First-principles data

| crystal | symmetry | case | method | remark | result | measured |
|---|---|---|---|---|---|---|
| Cu | Fm-3m | - | GGA-PBEsol | - | elastic modulus C44 93.80 GPa; VRH Poisson's ratio 0.340; longitudinal acoustic velocity (polycrystalline average) 5.160 km/s; isotropic aggregate VS 2.538 km/s; elastic-constant Debye temperature TD 377.9 K | C44 = 75.3 GPa (fcc, single crystal, 298 K), Poisson's ratio = 0.34 (fcc, 293 K), longitudinal speed of sound = 4760 m/s (298 K, annealed), transverse speed of sound = 2.27 km/s (approximate), Debye temperature = 345 K (approximate) |
| Fe2Co5 | I4/mmm | -1.5% (001) biaxial strain | LDA | doubtful | near-Fermi-level density of states (DOS, window half-width ≈ 0.2 eV) 1.516 states/eV per atom; spin polarisation near the Fermi level -10.13 %; maximum atom-resolved spin moment 1.247 μB; energy difference ΔE with respect to the unstrained lattice 6.252 meV atom⁻¹; average of the two in-plane principal stresses (tension taken as positive) -7.243 GPa | - |
| TaNbN2 | Pmma | - | PET-OMat-S (machine-learned potential) | - | softest optical mode frequency at q = 0 (negative if unstable) 137.0 cm⁻¹ | - |
| WMo2VS8 | P3m1 | +3% biaxial strain in the (0001) plane, other dimensions held | PBE+D3(BJ) | - | nearest-neighbor distance averaged over all atoms 2.410 Å; minimum distance from W to its nearest neighbors 2.426 Å; maximum first-shell W–neighbour separation r_max 2.427 Å | - |
| Ge3Si | P3m1 | +2.4% uniaxial strain along [1-100], other dimensions held | PET-OMAD-S (machine-learned potential) | - | energy difference ΔE with respect to the unstrained lattice 5.143 meV atom⁻¹; σ_uniaxial (tensile > 0) 3.033 GPa | - |
| rock-salt BaS | Fm-3m | - | HSE | - | computed direct gap Eg,dir 3.174 eV | smallest direct gap = 3.94 eV (NaCl type, single crystal, 2 K, direct gap at X point) |
| Hf2CN | C2 | +2.25% (001) biaxial strain | GGA-PBE | - | mean atomic volume 12.6 Å^3/atom | - |
| CuMn2SbSe4 | Cm | - | GGA-PBEsol | - | mean bond length between the Sb site and its 5 nearest neighbours 2.859 Å | - |
| Fe5NiO8 | R-3m | +1.5% (10-10) biaxial strain | GGA-PBE | not the ground state; doubtful: the run may have ended in a false, metastable or unconverged electronic or spin state | mean atomic volume 10.0 Å^3/atom | - |
| Ga2AlB3P6 | P3m1 | - | PBE+D3(BJ) | - | mean atomic volume 16.2 Å^3/atom | - |
| bcc elemental tantalum | - | - | GGA-PBE | - | bulk modulus B0 196 GPa | bulk modulus = 196.3 GPa |
| defect chalcopyrite cadmium selenogallate | - | - | GGA-PBE | without LO-TO splitting | ω_max(Γ) 240 cm⁻¹ | highest zone-centre phonon = 257 cm⁻¹ (single crystal, room-temperature Raman) |